Computed values

CuFeO3SeSr2 (P4/nmm, tetragonal) / DFT (r2SCAN) / mean atomic volume 15.5 Å³ per atom
GaAl5P4As2 (Cm) / DFT (r2SCAN) / shortest P–neighbor distance in the first coordination shell 2.359 Å / longest P–neighbour distance in the first coordination sphere 2.398 Å
AlFeOsTi (F-43m, cubic), +3.6% (001) biaxial strain / hybrid DFT (HSE06) / N(E) within ~0.2 eV of E_F 0.287 states/eV per atom / spin polarization near the Fermi level 43.66 % / highest spin moment of any atom 3.154 μ_B
Pb3Cl4Br2 (P-3m1) / r2SCAN+rVV10 / mean atomic volume 29.7 Å³ per atom
InGaAsSb (P4/mmm) / DFT (r2SCAN) / a-axis lattice constant 4.025 Å / c lattice constant 5.837 Å / mass per unit volume 6.696 g/cm^3 / average distance from each atom to its closest neighbor 2.846 Å / shortest In–neighbor distance in the first coordination shell 2.846 Å / longest In–neighbour distance in the first coordination sphere 2.918 Å
Ti2S3 (R-3), -1.5% uniaxial strain along [11-20] / BEEF-vdW / calculated E_g 0.00 eV
Li2HgSiSTe3 (Cm) / DFT-PBEsol (remark: doubtful) / electron effective mass m* 0.19 m₀
Ag8Pb (I4/mmm, tetragonal) / DFT-PBEsol / formation energy per atom 0.04 eV atom⁻¹
FeB4 (Pnnm) / PBEsol+DMFT / long-time d-shell moment in the paramagnet (maximum over sites) 0.162 μ_B / maximum equal-time d-shell moment 1.597 μ_B / mass enhancement factor 1.173
AlV3 (Cmcm, orthorhombic) / DFT (LDA) (remark: doubtful: it includes the strain energy of another functional's geometry) / E − E(P63/mmc) -98.56 meV atom⁻¹
NiS6Ti3 (R-3, rhombohedral) / AM05 / mean atomic volume 16.2 Å³ per atom; vs measured: volume 16.95 Å³/atom (diffraction)
AlO4Ru (P21/c, monoclinic) / hybrid DFT (HSE06) (remark: doubtful: a missing or small moment may come from starting with too little spin, or none) / magnetization M 0.17 μB per atom
zinc(II) chloride, two-dimensional crystal / HSEsol / E_vac − E_CBM 2.57 eV
Ge3HfO8 (P2, monoclinic) / PET-MAD-S 1.6+D3(BJ) (machine-learned potential) / mean atomic volume 9.8 Å³ per atom
Cl5Hg2K (Immm, orthorhombic) / DFT (r2SCAN) / mass per unit volume 4.995 g/cm^3 / unit-cell parameter b 7.045 Å / average first-shell bond length around the Cl site 2.801 Å
Mg2TiZn (P4/mmm, tetragonal) / HSE03 / minimum optical phonon frequency ω_min at the Γ point (imaginary modes negative) 151.4 cm^-1
MoPt2W (Cmmm, orthorhombic) / DFT-PBEsol / minimum optical phonon frequency ω_min at the Γ point (imaginary modes negative) 62.39 cm^-1
Co3Fe3Pt2 (Fmmm, orthorhombic), -0.75% (010) biaxial strain / DFT-PBEsol / magnetization M 1.69 μB per atom
Hg4Se2Te3Zn (I-4m2, tetragonal) / hybrid DFT (HSE06) / calculated E_g 0.23 eV
BInSb2 (R3m, rhombohedral) / SCAN / N(E) within ~0.2 eV of E_F 0.213 states/eV per atom / mean Fermi velocity ⟨v_F⟩ 4.738 10⁵ m/s
BaHfO6ScSr (F-43m, cubic) / DFT-PBEsol / bulk modulus B_0 144 GPa
CdLi2S4Sn (I-42m, tetragonal) / hybrid DFT (HSE06) / calculated E_g 3.05 eV; vs measured: CdLi2S4Sn (Pmn21): band gap 3.26 eV (powder, diffuse reflectance)
CCdHf2 (Cmcm, orthorhombic) / DFT-PBEsol / calculated E_g 0.00 eV
Al3Au8Mg4Si (Pm-3m, cubic) / r2SCAN+rVV10 / formation energy per atom -0.38 eV atom⁻¹